formula	symmetry	system	method	remark	result	measured
pyrite-type PbO₂	-	-	SevenNet-0 (machine-learned potential)	-	mean atomic volume 13.6 A^3/atom	PbO2 (P42/mnm): volume 13.88 Å³/atom (diffraction)
AlB2-type CrB₂	-	P_B, 6.25% P doping	DFT-r2SCAN	-	density of states within about 0.4 eV of the Fermi energy 0.332 states/eV per atom; spin polarization near the Fermi level 52.10 %; net spin magnetisation per cell 17.81 Bohr magnetons; largest atomic spin magnetic moment 2.249 Bohr magnetons	-
Ir₁₄PtAl₃	Cmmm	middle dopant pair	DFT-HSE06	-	density of states within about 0.4 eV of the Fermi energy 0.627 states/eV per atom	-
ordered Sc₀.₅Ga₀.₁₂₅Al₀.₃₇₅N	Cm	neutral Hᵢ, 32-atom cell, μ_i = μ_i(pure element)	DFT (LDA)	doubtful: it includes the strain energy of another functional's geometry	formation energy E_f 1.29 eV	-
TaFe2Al	P4/mmm	Zn substituting for Al, 1 in 8	DFT-PBEsol	-	substitution energy E_sub 1.24 eV	-
Mg₃Y₃Pt₂Al	P-62m	(10-10) surface, 19.3 Å thick film	HISS+SOC	-	calculated band-gap energy 0.00 eV	-
Ru₂CoNiGe₄	Cm	(010) surface, 7.5 Å thick film	HSEsol	-	electron work function 4.79 eV	-
BaCaSb	P4/nmm	-	r2SCAN+D3(BJ)+SOC	-	formation enthalpy -1.03 eV per atom	-
In₅GaSb₆	P1	neutral Ga_Sb (site 1 of 3), 36-atom cell, μ_i = μ_i(pure element)	DFT (LDA)	doubtful: it includes the strain energy of another functional's geometry	formation energy E_f 1.28 eV	-
CdZn3Te4	R3m	-	DFT-PBEsol	-	calculated band-gap energy 0.87 eV	-
zero-dimensional perovskite Cs₄PbBr₆	R-3c	Cu_Pb, substitution level 1/4	DFT-PBEsol	-	net spin magnetisation per cell 1 Bohr magnetons; largest atomic spin magnetic moment 0.441 Bohr magnetons	-
HfGaAl₂	I4/mmm	Zn_Al, substitution level 1/18	PET-OMAD-S (machine-learned potential)	-	substitution energy E_sub 0.39 eV	-
BaAu₅	P6/mmm	(10-10) surface, 16.0 Å thick film	DFT-r2SCAN	-	density of states within about 0.2 eV of the Fermi energy 0.339 states/eV per atom	-
Fe₄NiInGa	Cm	-	DFT-r2SCAN	-	net spin moment 1.49 μB per atom	-
zinc-blende CdSe	F-43m	Bi_Cd, substitution level 1/16	PBEsol+D3(BJ)	-	calculated widest band gap in the vicinity of the Fermi level 0.845 eV; calculated HOMO-LUMO gap 0.000 eV	undoped CdSe (sphalerite, F-43m): band gap 1.7 eV (300 K, direct)
Sr₂Pd	Pnma	(001) surface, 4.8 Å thick film	DFT-HSE06	-	density of states within about 0.4 eV of the Fermi energy 0.577 states/eV per atom	-